crystal  space group  system  method  remark  magnetic moment [μB per atom]  experiment
L10 NiCo  -  -  vdW-DF-cx  -  1.14  NiCo (alloy, Fm-3m): saturation moment per atom 1.235 μB (magnetic induction)
CuNiPt  #156  -  r2SCAN meta-GGA  -  0.30  -
Ni2BaAs2O8  #148  same cell size and shape as BaNi2P2O8  TPSS  -  0.00  -
LiFeH4  Cmmm  -  LAK  -  0.32  -
tetragonal perovskite VPbO3  -  (001)-plane biaxial strain: +2.25%  DFT (PBE)  -  0.00  -
GeFeH2  #65  -  DFT (PBEsol)  -  0.00  -
Ni2RhFe  #25  same cell size and shape as FeCoNi2  DFT (PBE)  -  1.14  -
Ga4FeMnO8  #216  uniaxially strained by -1.2% along [110]  DFT (PBEsol)  not the ground state  0.65  -
RhCo  P-6m2  -  rSCAN  -  1.36  -
NiPtFeCr  #99  -  LAK  -  1.63  -
NiClI  R3m  at 1 GPa  DFT-LDA  -  0.56  -
Tl2FeGeTe4  I-42m  -  DFT (PBEsol)  -  0.00  -
SnVS4  -  free-standing 2D crystal, same cell size and shape as VSnSe4  vdW-DF-cx  doubtful  0.13  -
Al3Fe4Sc2B3  #63  -  DFT (PBE)  -  0.00  -
PdNi7  P2/m  +1.5% biaxial strain in the (001) plane  DFT-LDA  -  0.59  -
CoFe2Mn  #10  -  DFT-LDA  -  1.86  -